First-principles data

formula & space group & system & measured & method & remark & result \\
\hline
ZnRhSb & F-43m, cubic & - & - & GGA-PBEsol & - & electronic DOS in a window of about ±0.4 eV centered on the Fermi energy 0.549 states/eV per atom \\
InCs2F5 & P4/mmm, tetragonal & neutral indium vacancy defect, 32-atom supercell, referenced to the pure elements & - & r2SCAN+rVV10 & - & E_form 13.70 eV \\
InZnCoZr & F-43m, cubic & neutral indium on the zinc site, cell size N_atoms = 32 & - & r2SCAN+rVV10 & - & electronic DOS in a window of about ±0.4 eV centered on the Fermi energy 0.320 states/eV per atom \\
NiBa4O6 & R-3c, rhombohedral & neutral nickel self-interstitial, cell size N_atoms = 44 & - & r2SCAN0 & doubtful: the cells may be in different spin or electronic states, so their differences needn't come from the stated change & theoretical maximum bandgap in the neighbourhood of the Fermi energy 2.910 eV; theoretical gap between the highest occupied and lowest unoccupied levels 2.910 eV \\
Ti2Sn & P63/mmc & Ag substituting for Sn, 1 in 12 & - & DFT-LDA & - & electronic DOS in a window of about ±0.4 eV centered on the Fermi energy 1.076 states/eV per atom \\
Sr2PbO4-type cadmium stannate & - & - & a = 5.546, b = 9.888, c = 3.193 Å (diffraction, on the paper's own axes) & r²SCAN & - & length of lattice vector a 5.587 Å; b-axis lattice constant 9.934 Å; lattice parameter c 3.200 Å \\
Al6NiCuTi4 & P-3m1, trigonal & - & - & SevenNet-0 (machine-learned potential) & - & ΔEf -0.50 eV/atom \\
NiMnN2(110) & I-42d, tetragonal & 9.0 Å thick film & - & HSEsol & doubtful: it includes the strain energy of another functional's geometry & E_surf 1.30 J/m^2 \\
orthorhombic indium monosulfide & - & tungsten-on-indium substitution, substitution level 1/16 & - & HSE & doubtful: the moment doesn't fit the electron count, so bands are partly filled on this k-mesh & theoretical gap between the highest occupied and lowest unoccupied levels 0.000 eV; net spin magnetisation per cell 2.75 μB; highest spin magnetic moment among all atomic sites 1.866 μB \\
PtPd3Te8 & P-3m1 & Fe substituting for Pd (site 2 of 2), 1 in 9 & - & vdW-DF2 & doubtful: it includes the strain energy of another functional's geometry & substitution energy 0.84 eV \\
NiGeO3(0001) & R-3, rhombohedral & 13.6 Å thick film & - & N12 & - & CBM depth below vacuum 4.49 eV \\
Ir6Sc2B(111) & Fm-3m, cubic & 18.4 Å thick film & - & r²SCAN & - & electron work function 5.18 eV \\
Y2ScAlN4 & I-4 & neutral Sc-on-Al antisite, 40-atom cell, from the pure elements & - & OFR2 & doubtful: it includes the strain energy of another functional's geometry & E_form -1.15 eV \\
Rb2SiH5F & I4mm & (100) surface, 11.4 Å film & - & r²SCAN & - & IP 4.54 eV \\
Bi2AuMg6 & P-62m, hexagonal & neutral gold on the bismuth site, 27-atom supercell, referenced to the pure elements & - & GGA-PBEsol & - & E_form -0.26 eV \\
Zn2GeSiN4 & I-4, tetragonal & - & - & HSE & - & theoretical maximum bandgap in the neighbourhood of the Fermi energy 4.020 eV; theoretical gap between the highest occupied and lowest unoccupied levels 4.020 eV \\
CaSr5O6(010) & C2/m, monoclinic & 10.8 Å thick film & - & HSE12 & - & CBM depth below vacuum 0.94 eV \\
Sc2PbZrO6 & R3 & Mg substituting for Sc (site 2 of 2), 1 in 8 & - & r2SCAN+rVV10 & doubtful: the moment doesn't fit the electron count, so bands are partly filled on this k-mesh & net spin magnetisation per cell 0.520 μB; highest spin magnetic moment among all atomic sites 0.037 μB \\
Au6Ag5Sn & C2/m & (010) surface, 8.7 Å film & - & GGA-PBEsol & - & electron work function 4.57 eV \\
AgS2 & Cc & neutral S vacancy (site 4 of 4), 36-atom cell, S-rich & - & vdW-DF2 & doubtful: it includes the strain energy of another functional's geometry & E_form 0.24 eV \\
In2PdIrMg4 & P-6m2, hexagonal & - & - & r²SCAN & - & electronic DOS in a window of about ±0.4 eV centered on the Fermi energy 0.425 states/eV per atom \\
Cd4SSe2Te(100) & I-42m, tetragonal & 12.2 Å thick film & - & HISS & doubtful: the cell's symmetry or starting geometry may have kept it from a lower structure & theoretical minimum vertical band gap 1.384 eV \\
Ni6PdFe2 & - & (001) film, thickness: approx. 7 Å, indexing: ordered cell, substitution: Pt for outermost Ni & - & HSE & doubtful: the cells may be in different spin or electronic states, so their differences needn't come from the stated change & magnetization M 1.29 μB per atom \\
ordered Hg0.5Zn0.5Se & P-4m2, tetragonal & chlorine-on-selenium substitution, substitution level 1/16 & - & r²SCAN & - & length of lattice vector a 4.169 Å; lattice parameter c 6.065 Å; mean distance between the dopant and its 4 nearest neighbours 2.823 Å; change in cell volume per atom 1.705 % \\
Ni2SrGe2 & I4/mmm, tetragonal & - & - & rVV10 & doubtful: it includes the strain energy of another functional's geometry & ΔEf -0.47 eV/atom \\
GaCoRuTa(110) & F-43m, cubic & 6.4 Å thick film & - & GGA-PBEsol & - & E_surf 2.24 J/m^2 \\
GaPdMg & I4mm, tetragonal & neutral magnesium on the gallium site, cell size N_atoms = 27 & - & SCAN+rVV10 & - & electronic DOS in a window of about ±0.4 eV centered on the Fermi energy 0.292 states/eV per atom \\
Cr2WTa & P4/mmm, tetragonal & hafnium-on-tantalum substitution, dopant: Hf, 25% & - & r²SCAN & - & electronic DOS in a window of about ±0.4 eV centered on the Fermi energy 0.721 states/eV per atom \\
NiMgSi(100) & P4/nmm, tetragonal & 5.8 Å thick film & - & MVS & doubtful & electronic DOS in a window of about ±0.2 eV centered on the Fermi energy 0.424 states/eV per atom \\
ZnCa3Sr(010) & Cm, monoclinic & 6.2 Å thick film & - & HSE & doubtful: it includes the strain energy of another functional's geometry & E_surf 0.51 J/m^2 \\
Cr4AlTe8 & F-43m & (001) surface, 16.6 Å film & - & GGA-PBEsol & - & electronic DOS in a window of about ±0.2 eV centered on the Fermi energy 0.260 states/eV per atom; near-EF spin polarization 81.72 %; highest spin magnetic moment among all atomic sites 2.934 μB \\
In2CaBa2Sb4(010) & C2/m, monoclinic & 7.7 Å thick film & - & r²SCAN & - & theoretical electronic band gap 0.00 eV \\